First-principles data

Calculations on the (100) surface of Pt2GeSi (space group Pmma) (5.0 Å film) with r2SCAN meta-GGA yield a surface energy of 0.7 J/m².

With DFT (PBEsol), we obtain for the (001) surface of Ni2PdSb4 (space group C2/m, monoclinic) (10.6 Å film) a surface energy of 0.6 J/m².

Calculations on the (100) surface of HfZrO4 (space group Pmmn) (3.6 Å film) with DFT (PBE) yield a theoretical smallest direct gap of 3.813 eV.

Calculations on a neutral S antisite on the W site in WTaS3Se (space group P3m1, trigonal) (24-atom cell) with r2SCAN+D3(BJ) yield a mean outward shift of the defect site's first shell of neighbours of 0.084 Å and a largest shift of a host atom of 0.159 Å.

With DFT (PBEsol), we obtain for a neutral In-on-Ga antisite (site 1 of 2) in In2Ga2AlP5 (space group Cm) (30-atom cell) a mean outward shift of the defect site's first shell of neighbours of 0.137 Å and a largest shift of a host atom of 0.142 Å.

With DFT (PBEsol), we obtain for In3GaN4 (space group Cm, monoclinic) (remark: doubtful: the gap is so narrow that the bands may be crossed or inverted) a theoretical band gap of 0.1 eV.

With r2SCAN meta-GGA, we obtain for the (110) surface of MnNiAl2 (space group P4/mmm, tetragonal) (4.0 Å film) a net magnetic moment of 1.0 μB per atom.

With HSE03, we obtain for the (0001) surface of trigonal Te (space group P3_121, trigonal) (11.9 Å film) a theoretical band gap of 0.4 eV. Experimentally, bulk Te (P3121) has a band gap of 0.33 eV (0 K).

Calculations on a neutral V vacancy in HfNb2VC4 (space group R3m) (32-atom cell) with DFT (PBE) yield a mean outward shift of the defect site's first shell of neighbours of 0.064 Å and a largest shift of a host atom of 0.085 Å.

Calculations on the (110) surface of chalcopyrite ZnSiAs2 (space group I-42d) (7.9 Å film) with RPBE (remark: doubtful: it includes the strain energy of another functional's geometry) yield a surface energy of 0.5 J/m².

Calculations on YIn2N3 (space group Immm, orthorhombic) with rev-vdW-DF2 yield a volume of 14 Å³ per atom.

With DFT (PBE), we obtain for a Si dopant on a P site (site 2 of 2) in Lu4P2S3 (space group P-6m2, hexagonal) (1 in 6) a lattice constant a of 8.143 Å, a lattice constant c of 3.697 Å, a mean distance from the doped site to its 6 nearest neighbours of 3.099 Å and a change in volume per atom of 1.018 %.

Calculations on the (11-20) surface of PdAu (space group R-3m, rhombohedral) (8.6 Å film) with DFT (PBE) yield a mean distance to the nearest neighbour of 2.791 Å, a distance between the film's outermost nuclei of 7.117 Å and a shortest distance between two atoms of 2.753 Å.

Calculations on the (001) surface of NaHg (space group Cmcm) (8.0 Å film) with r2SCAN meta-GGA yield a density of states within about 0.2 eV of the Fermi level of 0.443 states/eV per atom.

Calculations on Ti4Co4SbAs3 (space group P-43m, cubic) with DFT (PBE) yield a density of 7.001 g/cm³, a mean distance to the nearest neighbour of 2.445 Å, a lattice constant a of 5.683 Å, a mean distance from Sb to its 4 nearest neighbours of 2.510 Å and a mean distance from As to its 4 nearest neighbours of 2.445 Å.

Calculations on the (11-20) surface of Cu4Al3 (space group R-3m, rhombohedral) (4.0 Å film) with RPBE yield a work function of 4.1 eV.

With PET-OMat-S (machine-learned potential), we obtain for Al5GaN4AsP (space group P3, trigonal) a bulk modulus of 125 GPa.

With DFT (PBEsol), we obtain for the (110) surface of zinc-blende InP (space group F-43m, cubic) (6.2 Å film) a theoretical band gap of 0.5 eV. Experimentally, bulk InP (zincblende, F-43m) has a band gap of 1.34 eV (300 K, direct).

With RPBE, we obtain for the (010) surface of InGaAlAs3 (space group Imm2, orthorhombic) (8.3 Å film) a theoretical smallest direct gap of 1.188 eV.

Calculations on α-Sr2VO4 with DFT (PBEsol) yield a volume of 13 Å³ per atom. Experimentally, it has a volume of 13.22 Å³/atom (diffraction).

Calculations on TaNb2VP4 (space group Cm, monoclinic) with DFT (PBEsol) yield an energy of mixing from TaNb3P4 and TaV3P4 in the Cm structure of 15.37 meV/atom.

With PET-MAD-S 1.6 (machine-learned potential), we obtain for a P dopant on a C site in Nb4WCN4 (space group P3m1, trigonal) (1 in 4) a substitution energy of 1.0 eV.

With optB88-vdW, we obtain for ZrSiC2 (space group R3m, rhombohedral) (remark: doubtful: it includes the strain energy of another functional's geometry) a formation energy of -0.1 eV per atom.

Calculations on a Sb dopant on a Ge site in Ge3Si3N8 (space group P-6, hexagonal) (1 in 6) with DFT (PBEsol) (remark: doubtful) yield a substitution energy of 3.8 eV.

Calculations on a neutral P antisite on the Mo site in MoNiP2 (space group P-3m1, trigonal) (under +0.8% of biaxial strain in the (0001) plane (on the ordered crystal's own axes), 36-atom cell, from the pure elements) with SevenNet-l3i5 (machine-learned potential) yield a formation energy of 1.3 eV.

Calculations on the (10-10) surface of wurtzite BeO (space group P6_3mc, hexagonal) (4.7 Å film) with DFT (PBEsol) yield an electron affinity of 1.5 eV. In the lab, BeO (P63mc) shows an electron affinity of 1.5 eV.

With PBE+D3(BJ), we obtain for a free-standing 2D crystal of SnSSe (space group P3m1, trigonal) (3 layers) (remark: doubtful) an ionization potential of 6.3 eV.

Calculations on a neutral I vacancy (site 1 of 2) in Ge3Br2I4 (space group P-3m1) (36-atom cell, from the pure elements) with MACE-MPA-0 (machine-learned potential) (remark: doubtful: it includes the strain energy of another functional's geometry) yield a formation energy of 1.8 eV.

With DFT (PBE), we obtain for the (10-10) surface of AlCu (space group R-3m, rhombohedral) (4.0 Å film) a mean distance to the nearest neighbour of 2.508 Å, a distance between the film's outermost nuclei of 2.516 Å and a shortest distance between two atoms of 2.492 Å.

With DFT (PBEsol), we obtain for the (10-10) surface of CoNiSi4 (space group R-3m, rhombohedral) (6.5 Å film) a mean distance to the nearest neighbour of 2.270 Å, a distance between the film's outermost nuclei of 5.416 Å and a shortest distance between two atoms of 2.227 Å.

Calculations on the (001) surface of ZrNb (space group P2_1/m, monoclinic) (17.0 Å film) with SevenNet-l3i5 (machine-learned potential) yield a surface energy of 1.5 J/m².

Calculations on Sn2Ge2Hf3SiO16 (space group Pmm2, orthorhombic) with HSE06 hybrid DFT (remark: doubtful: it includes the strain energy of another functional's geometry) yield an energy of mixing from SnGeSi2O8 and SnGeHf2O8 in the Imm2 structure of 40.79 meV/atom.